Simulation summary

[r²SCAN] RuCoAl₂ [P4/mmm] (remark: doubtful: it includes the strain energy of another functional's geometry): E_f = -0.64 eV atom⁻¹
[PET-OMAD-S (machine-learned potential)] Cs₄TiSe₄ [P-43m]: softest optical mode frequency at q = 0 (negative if unstable) = 20.82 1/cm
[PW91] Sc2InGaSe6 [P-3m1]: calculated energy gap = 0.00 eV
[r²SCAN] β-Si₃N₄ (remark: doubtful: it includes the strain energy of another functional's geometry): E_f = -1.32 eV atom⁻¹ [experiment: formation enthalpy -828 kJ/mol (powder, 298.15 K, fluorine combustion calorimetry)]
[PBEsol] Pb₂RuZrO₆ [I4/m]: calculated density = 8.976 g/cm³, nearest-neighbor distance averaged over all atoms = 2.117 angstrom, a-axis lattice constant = 5.663 angstrom, c-axis lattice parameter = 8.108 angstrom, average Zr-site bond length (6 nearest neighbors) = 2.080 angstrom
[PBE] cubic Pb₂Sb₂O₇: E_f = -1.30 eV atom⁻¹
[PET-OMAD-S (machine-learned potential)] InGaAlP3 [Imm2]: atomic volume = 21.9 Å^3/atom
[r²SCAN] AlB₃N₂P₂ [Pmm2]: calculated energy gap = 0.76 eV
[PBE] HfV3Si4 [Pmm2]: calculated density = 6.374 g/cm³, nearest-neighbor distance averaged over all atoms = 2.554 angstrom, a-axis lattice constant = 3.164 angstrom, b-axis lattice constant = 7.865 angstrom, c-axis lattice parameter = 4.645 angstrom, average V-site bond length (12 nearest neighbors) = 2.749 angstrom
[r²SCAN] W₃GeSi₅ [Fmm2], -1% uniaxial strain along [001] (remark: doubtful): DOS near EF (about ±0.2 eV) = 0.071 states/eV per atom
[PBE] HfNbO₄ [P-4m2], at 3 GPa: a-axis lattice constant = 3.564 angstrom, c-axis lattice parameter = 5.102 angstrom, calculated density = 8.592 g/cm³, nearest-neighbor distance averaged over all atoms = 2.051 angstrom, distance from hafnium to the closest atom in its first coordination shell = 2.060 angstrom, distance from Hf to its farthest first-shell neighbor = 2.060 angstrom
[PET-MAD-S 1.6 (machine-learned potential)] wurtzite HgTe: E_f = -0.21 eV atom⁻¹ [experiment: HgTe (F-43m): formation enthalpy -7.6 kcal/mol (298 K)]
[PBEsol] Sr₂MnFeO₆ [Fm-3m]: magnetization M = 0.69 μB/atom
[PBEsol] Pb₃HgS₄ [R-3m]: a-axis lattice constant = 4.114 angstrom, c-axis lattice parameter = 39.70 angstrom, calculated density = 8.134 g/cm³, nearest-neighbor distance averaged over all atoms = 2.877 angstrom
[PBEsol+SOC] Cu [Fm-3m]: DOS near EF (about ±0.2 eV) = 0.314 states/eV per atom, average Fermi velocity = 10.70 10⁵ m/s
[GFN1-xTB (tight binding)] GeSi5N8 [Pm], +2.4% biaxial strain in the (010) plane: conduction-band effective mass = 0.89 m_e